{"formula": "LiNiSi₂", "sg": "Cmcm, #63", "xc": "DFT-PBE", "mean atomic volume [Å³/atom]": 14.3}
{"formula": "Ga₂AlSb₃", "sg": "C2/m, #12", "case": "+1% biaxial strain parallel to (001)", "xc": "PET-OMat-S (machine-learned potential)", "mean atomic volume [Å³/atom]": 24.1}
{"formula": "VTaO₄", "sg": "Cmmm, #65", "case": "at 20 gigapascals", "xc": "DFT-PBEsol", "mean atomic volume [Å³/atom]": 10.1}
{"formula": "MnNi₃", "sg": "Pm-3m, #221", "case": "+0.8% biaxial strain parallel to (110)", "xc": "MEAM (force field)", "mean atomic volume [Å³/atom]": 11.4, "observed": "unstrained MnNi3 (Pm-3m): volume 11.60 Å³/atom (diffraction)"}
{"formula": "InGaSb₂", "sg": "P3m1, #156", "xc": "DFT-PBEsol", "mean atomic volume [Å³/atom]": 31.6}
{"formula": "TiGeSi", "sg": "C2/c", "case": "-1.6% biaxial strain in the (001) plane", "xc": "BLYP", "mean atomic volume [Å³/atom]": 15.9}
{"formula": "InGaZnO₄", "sg": "R3m, #160", "case": "under uniaxial strain of +1% in the [11-20] direction", "xc": "SevenNet-l3i5 (machine-learned potential)", "mean atomic volume [Å³/atom]": 12.2}
{"formula": "Ag5CuSn2", "sg": "Pm", "case": "-2.4% uniaxial strain along [001]", "xc": "PBE+D3", "mean atomic volume [Å³/atom]": 18.0}
{"formula": "tetragonal BaTiO₃", "sg": "P4mm, #99", "xc": "DFT-PBE", "mean atomic volume [Å³/atom]": 13.4, "observed": "volume 12.81 Å³/atom (298 K, diffraction)"}
{"formula": "ZrNbCN", "sg": "P4/mmm, #123", "xc": "DFT-PBEsol", "mean atomic volume [Å³/atom]": 11.4}
{"formula": "BAlNP", "sg": "R3m, #160", "case": "+2% biaxial strain parallel to (0001)", "xc": "SevenNet-l3i5 (machine-learned potential)", "mean atomic volume [Å³/atom]": 11.8}
{"formula": "Ba₂STe", "sg": "R-3m, #166", "case": "-0.75% biaxial strain parallel to (0001)", "xc": "DFT-r2SCAN", "mean atomic volume [Å³/atom]": 37.9}
{"formula": "TaC", "sg": "P6₃/mmc, #194", "case": "at 3 gigapascals", "xc": "SevenNet-0 (machine-learned potential)", "mean atomic volume [Å³/atom]": 13.0, "observed": "TaC (Fm-3m) at ambient pressure: volume 11.04 Å³/atom (diffraction)"}
{"formula": "InB₂N₃", "sg": "Fmm2, #42", "xc": "rev-vdW-DF2", "mean atomic volume [Å³/atom]": 11.0}
{"formula": "Ba₂PbSnO₆", "sg": "Fm-3m, #225", "case": "at 6 gigapascals", "xc": "DFT-r2SCAN", "mean atomic volume [Å³/atom]": 14.4}
{"formula": "CuInTe₂", "sg": "R3m, #160", "case": "-0.8% biaxial strain parallel to (0001)", "xc": "PET-OMAD-S (machine-learned potential)", "mean atomic volume [Å³/atom]": 29.2, "observed": "unstrained CuInTe2 (I-42d): volume 29.33 Å³/atom (diffraction)"}